Formula & Symmetry & System & Functional & Remark & Result & experimental value \\
\hline
Mo3InTe3 & P63/m & - & r2SCAN & - & cell volume per atom 26.3 Å³ per atom & - \\
HfN & P6$_3$/mmc & - & PBE & - & cell volume per atom 12.2 Å³ per atom & HfN (Fm-3m): volume 11.53 Å³/atom (diffraction) \\
In$_3$GaAl$_2$N$_6$ & P3m1 & +0.5% biaxial strain in the (10-10) plane & r2SCAN & - & unit-cell parameter c 16.45 Å; density ρ 5.783 g/cc; average distance from each atom to its closest neighbor 1.993 Å; minimum distance from Al to its nearest neighbors 1.881 Å; maximum first-shell bond length around aluminum 2.005 Å; relative change in the (10-10) interplanar spacing -0.389 % & - \\
ordered Ga$_{0.5}$Al$_{0.5}$P & P-4m2 & +0.75% uniaxial strain along [001] & PBEsol & - & a-axis lattice constant 3.849 Å; unit-cell parameter c 5.492 Å; density ρ 3.238 g/cc; average distance from each atom to its closest neighbor 2.363 Å; minimum distance from Al to its nearest neighbors 2.366 Å; maximum first-shell bond length around aluminum 2.366 Å & - \\
LiGaTe$_2$ & - & sheet, on the lattice of InGaTe2 & PBEsol & doubtful & E$_{vac}$ − E$_F$ 6.17 eV & - \\
GeSe & - & sheet, +1.5% biaxial strain in its plane & RPBE & doubtful: it relaxed to a cell whose proportions differ from the given one's by over 8%; without LO-TO splitting & highest phonon wavenumber at q = 0 (without LO–TO splitting) 236 cm⁻¹ & - \\
NiAl$_6$ & R-3m & -1.2% biaxial strain in the (0001) plane & PBEsol & - & a-axis lattice constant 2.781 Å; unit-cell parameter c 46.39 Å; density ρ 3.537 g/cc; average distance from each atom to its closest neighbor 2.639 Å; minimum distance from Al to its nearest neighbors 2.451 Å; maximum first-shell bond length around aluminum 2.874 Å & - \\
Ag$_9$InSnBi & P3m1 & - & PET-MAD-S 1.6 (machine-learned potential) & - & C$_{44}$ 14.96 GPa & - \\
BaHgPbSe3 & P-6 & at 8 GPa & PBE & - & density ρ 7.581 g/cc; average distance from each atom to its closest neighbor 2.814 Å; minimum distance from Se to its nearest neighbors 2.743 Å; maximum first-shell bond length around selenium 2.743 Å; relative volume variation -32.91 % & - \\
stannite Cu$_2$CdSnSe$_4$ & I-42m & at 4 GPa & r2SCAN & - & relative volume variation -5.606 % & - \\
TiS$_2$ & - & sheet & RPBE & - & ionisation energy 5.83 eV & - \\
BaAl2TiO6 & P4/mmm & - & rigid-ion Morse (force field) & without LO-TO splitting & highest phonon wavenumber at q = 0 (without LO–TO splitting) 856 cm⁻¹ & - \\
InAl$_2$As$_3$ & Cm & - & PBEsol & - & cell volume per atom 24.5 Å³ per atom & - \\
TiCoNi2Al2 & P3m1 & - & PBE & - & near-Fermi-level density of states (DOS, window half-width ≈ 0.2 eV) 0.800 states/eV per atom & - \\
ordered W$_{0.25}$Mo$_{0.75}$S$_2$ & P-6m2 & - & PET-OMat-S+D3(BJ) (machine-learned potential) & - & heat of formation -1.00 eV atom⁻¹ & - \\
ScPO4 & I-4 & - & PBEsol & doubtful & average electron effective mass 5.44 m_e & - \\